DFT-r2SCAN gives Hf2IrGe2 in C2/m, #12 a bare intraband plasma frequency ħω_p of 3.32 eV, a lowest of the three principal unscreened plasma energies of 2.43 eV, a lowest bulk plasmon energy of 19.52 eV, a fraction of incident sunlight absorbed by an opaque specimen of 48 %, a daylight transmittance of a 10 nm film of 22 % and a spectral width of the indefinite-permittivity range of 0.00 eV.
DFT-r2SCAN gives ScIn2Sn in P4/mmm (remark: metallic, and in good metals electrons carry most of the heat) a bulk-to-shear modulus ratio of 3.45, a longitudinal elastic wave velocity (v_l) of 3.58 km/s, a transverse wave speed c_T of 1.64 km/s, an average speed of sound of 1.84 km/s, a T_D of 192 K and a κ_min of 0.47 W/m·K.
DFT-r2SCAN gives ScZr3 in P63/mmc, #194 a bulk modulus B of 85 GPa.
r2SCAN+rVV10 shifted to the HSE06 gap gives Rb3LiU3Se8 in R-3m a n_⊥c (λ = 589 nm) of 3.13 and a refractive index n_c at 589 nm of 2.14.
r2SCAN+rVV10 shifted to the HSE06 gap predicts that C6H8Na2O11S2 in P-1, #2 has a RI (long-wavelength limit) of 1.71, an ε_inf of 2.92, a refractive index n (λ = 589 nm) of 1.75, a birefringence in the long-wavelength limit of 0.248, a birefringence (λ = 589 nm) of 0.287 and a V-number of 26.
r2SCAN+U gives RbCr3F9 in P6/mmm a plasma energy ħω_p of 1.91 eV, an rms electron group velocity at E_F of 4.50 ×10⁵ m/s, a product of electrical resistivity ρ and carrier mean free path λ of 60.5 ×10⁻¹⁶ Ω m², a minimum plasma frequency of 0.32 eV, a maximum plasma energy ħω_p of 3.28 eV and a ρλ product along the best axis of 20.6 ×10⁻¹⁶ Ω m².
DFT-r2SCAN gives Ti2Fe2Ir2InGa in P-4m2 a mean Ti Bader volume of 9.5 Å³, a mean Fe Bader volume of 13.1 Å³, a mean Ir Bader volume of 22.0 Å³, a mean In Bader volume of 15.6 Å³ and a mean Ga Bader volume of 12.2 Å³.
r2SCAN+rVV10 predicts that LaYNBr3 in C2/m, #12 has a V/N of 27.5 Å³ per atom.
DFT-r2SCAN predicts that TlScCr2O8 in P-3m1, #164 has a mean Tl Bader volume of 28.0 Å³, a mean Sc Bader volume of 8.4 Å³, a mean Cr Bader volume of 7.3 Å³ and a mean O Bader volume of 17.4 Å³.
DFT-r2SCAN gives Sr2Pd5Pt5 in Pmmm, #47 a bulk resistivity times mean free path along the axis where the product is largest of 18.1 ×10⁻¹⁶ Ω m².
DFT-r2SCAN gives YZrIn6 in P4/mmm, #123 a mean Y Bader volume of 17.0 Å³, a mean Zr Bader volume of 18.2 Å³ and a mean In Bader volume of 25.4 Å³.
DFT-r2SCAN predicts that Fe8Al in I4/mmm, #139 has a volume magnetization μ_0M of 2.24 T and a Fermi-level spin polarization of -47 %.
r2SCAN+rVV10 gives Cs5AtBr4 in Immm, #71 a per-atom electron population of the occupied Cs(5p) states of 6.0, an occupied Cs 5p band centre relative to the VBM of -7.08 eV, a per-atom electron population of the occupied At(6p) states of 5.7, an occupied At 6p band centre relative to the VBM of -0.36 eV, a per-atom electron population of the occupied Br(4p) states of 5.8 and an occupied Br 4p band centre relative to the VBM of -1.04 eV.
DFT-r2SCAN gives Pd8Pt2Zn in C2/m, #12 a plasma energy ħω_p of 4.17 eV, an rms electron group velocity at E_F of 2.77 ×10⁵ m/s, a product of electrical resistivity ρ and carrier mean free path λ of 9.84 ×10⁻¹⁶ Ω m², a minimum plasma frequency of 3.86 eV, a maximum plasma energy ħω_p of 4.44 eV and a ρλ product along the best axis of 8.60 ×10⁻¹⁶ Ω m².
r2SCAN with spin–orbit coupling gives La3PO3 in C2/m, #12 a SOC-induced valence-band spin splitting of 0.00 meV, a valence-band spin-splitting constant of 0.00 eV Å, a spin splitting Δ_CB of 0.00 meV and a conduction-band spin-splitting coefficient α of 0.00 eV Å.
r2SCAN with spin–orbit coupling predicts that Ge3TeSe2 in P3m1, #156 has a SOC-induced valence-band spin splitting of 180 meV, a spin splitting Δ_CB of 35 meV and a conduction-band spin-splitting coefficient α of 0.79 eV Å.
DFT-r2SCAN gives hafnium dodecaboride in Fm-3m, #225 a B–B nearest-neighbor distance of 1.67 Å and a closest Hf–B contact distance of 2.74 Å.
DFT-r2SCAN gives CaY5Au6 in Cmmm, #65 a V/N of 23.1 Å³ per atom.
DFT-r2SCAN gives TiTa2Mo in Immm, #71 a bulk modulus B of 186 GPa.
DFT-r2SCAN gives MnNiRhSn in F-43m, #216 a computed energy band gap of 0.00 eV.
DFT-HSE06 gives tin disulfide in Ibam, #72 a computed E_g (direct) of 3.03 eV, a computed band-gap energy (incl. SOC) of 3.02 eV and a computed direct band gap with SOC of 3.02 eV. As measured, SnS2 (CdI2 type (C6), P-3m1) has a smallest direct gap of 2.88 eV (direct transition, optical absorption). As measured, SnS2 (P-3m1) has a band gap of 2.21 eV (single crystal, grown by chemical vapor transport).
DFT-r2SCAN gives Ni2CuGa in P4/mmm, #123 a V/N of 11.3 Å³ per atom.
DFT-r2SCAN gives Ba2Rh3PdSb4 in P-4m2 a per-atom electron population of the occupied Ba(5p) states of 6.0, a DOS-weighted average of E − E_F over occupied Ba 5p states of -13.30 eV, a per-atom electron population of the occupied Rh(4d) states of 8.6, a DOS-weighted average of E − E_F over occupied Rh 4d states of -2.27 eV, a per-atom electron population of the occupied Pd(4d) states of 9.4 and a DOS-weighted average of E − E_F over occupied Pd 4d states of -3.18 eV.
r2SCAN+U gives Mg2NiO4 in Imma a m*_DOS (electrons) of 2.7 m₀, an effective DOS N_c (T = 300 K) of 1.1e+20 cm⁻³, an energy of the next conduction band above the lowest one of 0.00 eV, a hole eff. mass of 2.4 m₀, a density of states effective mass of holes of 4.8 m₀ and a valence band effective density of states N_v at 300 K of 2.6e+20 cm⁻³.
r2SCAN+rVV10 predicts that In4SnSe7 in Pc, #7 has a computed direct band gap with SOC of 1.75 eV.
DFT-HSE06 gives orthorhombic strontium hafnate in Pnma, #62 a computed energy band gap of 5.86 eV. As measured, SrHfO3 (Pnma) has a band gap of 6.1 eV (film, spectroscopic ellipsometry).
DFT-r2SCAN predicts that Ba4CaInAl5 in P-6m2, #187 has a bulk modulus B of 30 GPa.
DFT-HSE06 predicts that Cs3AcF7 in Cm, #8 has a maximum absolute local magnetic moment on F (atomic-sphere integration) of 0.55 μB.
DFT-r2SCAN gives Zr5GaSn3 in P63/mcm, #193 a mean Bader effective charge Q_B of Zr of 1.16 e, a mean Bader effective charge Q_B of Ga of -1.19 e and a mean Bader effective charge Q_B of Sn of -1.53 e.
r2SCAN+rVV10 gives TlH2Br3 in C2/c, #15 an occupied Br 4p band centre relative to the VBM of -1.50 eV.
r2SCAN with spin–orbit coupling predicts that C10H11BrN3O3Re in P-1, #2 has a SOC-induced valence-band spin splitting of 0.00 meV, a valence-band spin-splitting constant of 0.00 eV Å, a spin splitting Δ_CB of 0.00 meV and a conduction-band spin-splitting coefficient α of 0.00 eV Å.
DFT-r2SCAN gives NbNiCuIn in F-43m, #216 a niobium 4d density of states at the Fermi energy per eV per niobium atom of 1.12, a nickel 3d density of states at the Fermi energy per eV per nickel atom of 0.63, a copper 3d density of states at the Fermi energy per eV per copper atom of 0.074, an indium 5s density of states at the Fermi energy per eV per indium atom of 0.011 and an indium 5p density of states at the Fermi energy per eV per indium atom of 0.19.